SevenNet-0 (machine-learned potential) run on ZrNbCl6 (No. 225) finished: cell volume per atom = 31.0 Å3/atom
DFT (LDA) run on ordered ZnS0.5Se0.5 (No. 156) finished: cell volume per atom = 20.2 Å3/atom
DFT-r2SCAN run on Nb3AsP2 (No. 43) finished: cell volume per atom = 16.5 Å3/atom
MACE-MPA-0 (machine-learned potential) run on barium copper tin selenide (No. 40) finished: cell volume per atom = 27.3 Å3/atom [measured: volume = 26.37 Å³/atom (298 K, diffraction)]
DFT-PBE run on Tm2NdCo9Ga6 (P6/mmm) finished: cell volume per atom = 14.9 Å3/atom
DFT (LDA) run on TaWMoAl (F-43m) finished: cell volume per atom = 15.4 Å3/atom
MACE-MPA-0 (machine-learned potential) run on Ni2Cu (No. 139) finished: cell volume per atom = 11.3 Å3/atom
PET-OMAD-S+D3(BJ) (machine-learned potential) run on YSc3InN5 (No. 8), under biaxial strain of -1% in the (010) plane finished: cell volume per atom = 11.6 Å3/atom
r²SCAN+D3(BJ) run on LaNaTi2O6 (No. 123) finished: cell volume per atom = 11.6 Å3/atom
PET-MAD-S 1.6 (machine-learned potential) run on V6CN5 (P2/m) finished: cell volume per atom = 8.7 Å3/atom
PBE+D3(BJ) run on Mo4Se3S5 (Cm) finished: cell volume per atom = 18.2 Å3/atom
DFT-r2SCAN run on ZnCd2WN4 (No. 7), under biaxial strain of +0.75% in the (001) plane finished: cell volume per atom = 14.4 Å3/atom
DFT-PBEsol run on Zn3S2Te (No. 156) finished: cell volume per atom = 21.9 Å3/atom
DFT (LDA) run on 4H-carborundum finished: cell volume per atom = 10.1 Å3/atom [measured: SiC (24-layer polytype, R3m): volume = 10.37 Å³/atom (diffraction)]
PBE+U run on HgCrV3O10 (C2/m) finished: cell volume per atom = 13.9 Å3/atom
GFN1-xTB (tight binding) run on BN (Fmm2), -1% uniaxial strain along [001] finished: cell volume per atom = 9.2 Å3/atom [measured: unstrained BN (F-43m): volume = 5.91 Å³/atom (diffraction)]
optB88-vdW run on HfSSe (No. 164) finished: cell volume per atom = 23.6 Å3/atom
DFT-PBEsol run on Sn2Se3S (R-3m) finished: cell volume per atom = 25.6 Å3/atom
PET-MAD-S 1.6 (machine-learned potential) run on ZrAg (No. 221) finished: cell volume per atom = 20.4 Å3/atom [measured: ZrAg (P4/nmm): volume = 19.85 Å³/atom (diffraction)]
PET-OMAD-S (machine-learned potential) run on TiO2 (P3221), +2.4% biaxial strain in the (0001) plane finished: cell volume per atom = 19.9 Å3/atom [measured: unstrained TiO2 (P42/mnm): volume = 10.39 Å³/atom (300 K, diffraction)]
DFT-PBE run on BaNi2PAs (No. 99), (100)-layered antiferromagnetic order finished: cell volume per atom = 19.4 Å3/atom
DFT-PBE run on barium aluminum tantalate (No. 123) finished: cell volume per atom = 13.3 Å3/atom
DFT-PBE run on MgZn3SnO6 (No. 160) finished: cell volume per atom = 12.3 Å3/atom
PET-OMat-S (machine-learned potential) run on TaMoRhCo (No. 47), under 7.5 GPa pressure finished: cell volume per atom = 14.0 Å3/atom
PET-OMat-S+D3(BJ) (machine-learned potential) run on SnMoS4 (P-6m2), +3% uniaxial strain along [0001] finished: cell volume per atom = 20.1 Å3/atom
DFT-r2SCAN run on HfZrTiN3 (No. 156), under biaxial strain of -1.6% in the (0001) plane finished: cell volume per atom = 10.9 Å3/atom
DFT-PBEsol run on Sn7Si5 (No. 156), under 1.5 GPa pressure finished: cell volume per atom = 27.2 Å3/atom
PET-OMat-S (machine-learned potential) run on NiAl5 (No. 12), under biaxial strain of +4.5% in the (001) plane finished: cell volume per atom = 15.4 Å3/atom
PBE+D3(BJ) run on In2GaAlSb4 (P-4m2) finished: cell volume per atom = 31.7 Å3/atom
PET-OMat-S (machine-learned potential) run on B2 AuZn (No. 221) finished: cell volume per atom = 16.2 Å3/atom [measured: volume = 15.58 Å³/atom (diffraction)]
SevenNet-l3i5 (machine-learned potential) run on WGeSi (I4mm), +1.5% biaxial strain in the (001) plane finished: cell volume per atom = 14.9 Å3/atom
MACE-MPA-0 (machine-learned potential) run on Zr7Co6 (R-3m) finished: cell volume per atom = 16.5 Å3/atom